Calculated properties

## orthorhombic B4N3As (Pmm2, no. 25), +1% (100) biaxial strain, out-of-plane dimension fixed
PBE+D4 results
D(E) averaged from about 0.2 eV below to about 0.2 eV above E_F: 0.051 states/eV per atom

## SiGe (Pmm2), +3% biaxial strain in the (001) plane, other dimensions held
Tersoff (force field) results
lowest ω_opt(Γ) (< 0 if imaginary): 88.61 cm⁻¹

## trigonal Ta2Co4O9 (P-3c1, no. 165)
PBE+U results
volume per atom: 11.2 Å^3/atom

## TiS3 (P21/m)
GFN1-xTB (tight binding) results
remark: doubtful
compression modulus: 59 GPa

## tetragonal NbAlO4 (P-4m2, no. 115)
GW (G0W0 from PBEsol) results
calculated band gap: 3.70 eV

## CSi3 (P3m1)
GFN1-xTB (tight binding) results
remark: without LO-TO splitting
highest-frequency Γ mode without LO–TO splitting: 667 cm⁻¹

## rhombohedral CrAgTe2 (R3m, no. 160), +1% isotropic strain within the (0001) plane
LDA (VWN) results
highest spin moment of any atom: 3.091 μ_B

## Ru2IrAg (Pmm2), +1% biaxial strain in the (001) plane
DFT-PBEsol results
unit cell dimension a: 2.740 Å
cell parameter along the b axis: 17.89 Å
c-axis lattice parameter: 4.725 Å
density ρ: 14.40 g cm⁻³
average distance from each atom to its closest neighbor: 2.643 Å
distance from ruthenium to the closest atom in its first coordination shell: 2.588 Å

## Nb (Im-3m), at 16 GPa
LAK results
volume per atom: 17.8 Å^3/atom
measured: Nb (Im-3m) at ambient pressure: volume 18.07 Å³/atom (diffraction)

## monoclinic Al2Sc3N5 (C2/m, no. 12), +3% (100) biaxial strain, out-of-plane dimension fixed
DFT-PBEsol results
hole effective mass (harmonic mean over directions): 0.437 m_e
E_strain: 28.38 meV atom⁻¹
mean in-plane normal stress in the tension-positive convention: 14.25 GPa

## SrAl2HfO6 (R32)
HSE06@PBE results
calculated band gap: 5.62 eV

## cubic PtFe (Pm-3m, no. 221), in the unit cell of FeNi
DFT-PBEsol results
D(E) averaged from about 0.2 eV below to about 0.2 eV above E_F: 1.378 states/eV per atom
average v_F: 3.504 10⁵ m/s
spin polarization ratio near the Fermi energy: -47.72 %
highest spin moment of any atom: 2.498 μ_B
measured: unstrained PtFe (CuAuI type, P4/mmm): ordered moment 2.8 μB (for Fe, 300 K, ordered, moment parallel to c, neutron diffraction)

## trigonal PdNa2C2 (P-3m1, no. 164), -2% isotropic strain within the (0001) plane
DFT-PBEsol results
remark: doubtful
static relative permittivity: 12.0

## TaIrO4 (P21/c)
MACE-MPA-0 (machine-learned potential) results
volume per atom: 10.6 Å^3/atom

## orthorhombic NbHf2ZrN4 (Cmmm, no. 65), ε_[010] = +2.4%, uniaxial
DFT-PBEsol results
unit cell dimension a: 6.308 Å
cell parameter along the b axis: 9.181 Å
c-axis lattice parameter: 3.157 Å
density ρ: 10.85 g cm⁻³
average distance from each atom to its closest neighbor: 2.229 Å
distance from hafnium to the closest atom in its first coordination shell: 2.231 Å

## Pb5Se4Te (C2/m)
DFT-PBEsol results
remark: doubtful: the gap is so narrow that the bands may be inverted
hole effective mass (harmonic mean over directions): 0.089 m_e